Computed values

compound  space group  case  theory  remark  result  experimental value
NbReS$_{4}$  P$\bar{6}$m2  -  DFT-LDA  -  heat of formation -0.9 eV per atom  -
PtSSe  -  sheet  HSE03  doubtful  EA 4.7 eV  -
NaLaHfSnO$_{6}$  I$\bar{4}$  +1.6% uniaxial strain along [110], other dimensions held  MS2  -  theoretical direct gap E$_{g}$,dir 4.293 eV  -
PbTiO$_{3}$  R3m  -  DFT (PBE)  -  heat of formation -2.3 eV per atom  PbTiO3 (macedonite, P4mm): formation enthalpy -1198.7 kJ/mol (298.15 K)
Ru2PtAgAl  I4mm  uniaxial [110] strain of +4.5%  WC  -  V/N 15 Å³/atom  -
InBiSb$_{4}$Se$_{6}$Te$_{3}$  -  freestanding sheet, +4.8% biaxial strain in its plane  PET-MAD-S 1.6 (machine-learned potential)  -  strain energy 20.62 meV per atom; mean in-plane 2D stress (positive = tensile) 2.073 N/m  -
FePtNi  P3m1  -  revPBE  -  magnetic moment per atom 1.3 μ_B/atom  -
Hf2Au  I4/mmm  +3% biaxial strain in the (001) plane  PET-OMat-S (machine-learned potential)  -  V/N 21 Å³/atom  unstrained Hf2Au (I4/mmm): volume 20.19 Å³/atom (diffraction)
ordered Cd$_{0.75}$Hg$_{0.25}$Te  Pm  -  HSE06@PBE  -  theoretical direct gap E$_{g}$,dir 1.069 eV  Cd0.75Hg0.25Te (alloy, F-43m): optical gap 1.15 eV (film, electrodeposited as x = 0.72, annealed at 300 C with Hg loss, optical absorption)
MoSe3  Pm-3m  -  DFT (PBE)  -  total density of states (TDOS) at E$_{F}$ 0.850 states/eV per atom; Fermi-surface average of v$_{F}$ 5.429 10⁵ m/s  -
SnO  Cmce  -  HSEsol  -  theoretical band gap 2.1 eV  SnO (P4/nmm): band gap 0.7 eV (indirect, approximate)
Ge$_{2}$As$_{2}$STe$_{4}$  Cm  -  DFT (r2SCAN)  -  V/N 28 Å³/atom  -
FeNiP$_{2}$Br$_{2}$  Pm  -3.6% biaxial strain in the (001) plane  DFT (PBEsol)  -  a 5.087 Å; cell length b 3.265 Å; unit-cell edge length c 5.734 Å; ρ 5.865 g/cm^3; average nearest-neighbor distance ⟨d$_{NN}$⟩ 2.249 Å; minimum first-shell coordination distance d$_{min}$ of P 2.132 Å  -
ZrMoN$_{2}$  R$\bar{3}$m  +0.75% biaxial strain in the (0001) plane  PET-MAD-S 1.6 (machine-learned potential)  -  strain energy 1.306 meV per atom; average in-plane stress (σ$_{xx}$ + σ$_{yy}$)/2 (tensile > 0) 2.577 GPa  -
moissanite-6H (SiC)  -  started as P63mc (form 2)  optB88-vdW  doubtful: it includes the strain energy of another functional's geometry  relative total energy (R3m phase taken as zero) 0.13 meV per atom  -
InGa3AlN5  Cm  +1% uniaxial strain along [100]  DFT (PBE)  -  a 10.95 Å; cell length b 3.254 Å; unit-cell edge length c 8.014 Å; ρ 5.655 g/cm^3; average nearest-neighbor distance ⟨d$_{NN}$⟩ 1.964 Å; minimum first-shell coordination distance d$_{min}$ of N 1.894 Å  -
CuPt-ordered In$_{0.5}$Ga$_{0.5}$Sb  -  +1% uniaxial strain along [0001]  DFT (PBE)  -  ⟨ε$_{⊥}$⟩ -0.203 %  -
GeSi$_{2}$N$_{4}$  P2$_{1}$/m  +2.4% uniaxial strain along [001], other dimensions held  DFT (PBE)  -  m$_{h}$* (harmonic average over directions) 1.284 m₀; uniaxial stress (tension positive) 8.620 GPa  -
BaPbTi$_{2}$O$_{6}$  Amm2  -1.5% biaxial strain in the (001) plane  DFT (PBE)  doubtful  m$_{h}$* (harmonic average over directions) 1.440 m₀  -
Sn$_{5}$MgO$_{6}$  Pm  -  r2SCAN+D3(BJ)  -  theoretical direct gap E$_{g}$,dir 2.157 eV  -
ordered W$_{0.625}$Mo$_{0.375}$  P2  at 12 GPa  EAM (force field)  -  V/N 15 Å³/atom  -
Pb3S2Se  P-3m1  -2% biaxial strain in the (0001) plane  WC  -  V/N 27 Å³/atom  -
Ba$_{2}$SbNbO$_{6}$  Amm2  -  MACE-MPA-0 (machine-learned potential)  doubtful: it relaxed to a cell whose proportions differ from the given one's by over 8%  lowest q = 0 optical phonon frequency ν$_{opt}$ (minus sign if imaginary) -74.44 cm-1  -
ordered Sn$_{0.75}$Ge$_{0.25}$Se$_{2}$  P2/m  -  DFT (r2SCAN)  doubtful: it includes the strain energy of another functional's geometry  heat of formation -0.3 eV per atom  -
wurtzite CdSe  -  -  AM05  -  V/N 29 Å³/atom  volume 28.05 Å³/atom (diffraction)
ordered Mo$_{0.25}$W$_{0.75}$S$_{2}$  Imm2  +2.4% uniaxial strain along [001]  PET-OMAD-S+D3(BJ) (machine-learned potential)  -  strain energy 6.650 meV per atom; uniaxial stress (tension positive) 5.389 GPa  -
SnSSe  -  freestanding sheet  DFT (PBEsol)  -  conduction-band effective mass 0.33 m₀  -
ordered Ba$_{0.5}$Sr$_{0.5}$TiO$_{3}$  Pmm2  +2.4% uniaxial strain along [001], other dimensions held  DFT (r2SCAN)  doubtful  m$_{h}$* (harmonic average over directions) 1.250 m₀  -
Sr$_{2}$PbSnO$_{6}$  P4/mmm  -  DFT (PBE)  doubtful  density of states within about 0.2 eV of the Fermi energy 0.046 states/eV per atom  -
YGa2AlN4  I-4m2  -  PET-OMAD-S (machine-learned potential)  -  heat of formation -0.7 eV per atom  -
BaTiO$_{2}$  R3m  -  DFT (PBE)  -  ρ 4.912 g/cm^3; average nearest-neighbor distance ⟨d$_{NN}$⟩ 2.081 Å; a 3.578 Å; unit-cell edge length c 19.86 Å; Ti-site bond length averaged over the 4 nearest neighbours 2.014 Å  -
TaSTe  -  sheet, +1% biaxial strain in its plane  DFT (PBEsol)  -  density of states within about 0.2 eV of the Fermi energy 0.764 states/eV per atom; strain energy 2.183 meV per atom; mean in-plane 2D stress (positive = tensile) 0.999 N/m  -